We ran PET-OMat-S (machine-learned potential) on Ni3Fe (I4/mmm) and found that its average volume per atom is 11.0 Å3/atom. Experiment gives Ni3Fe (Pm-3m) a volume of 11.14 Å³/atom (diffraction).
When the point defect Mo_W^{×} in ordered W0.5Mo0.5Se2 (C2/m) (24-atom cell, from the pure elements) is calculated with r2SCAN+rVV10, the formation enthalpy is -0.43 eV.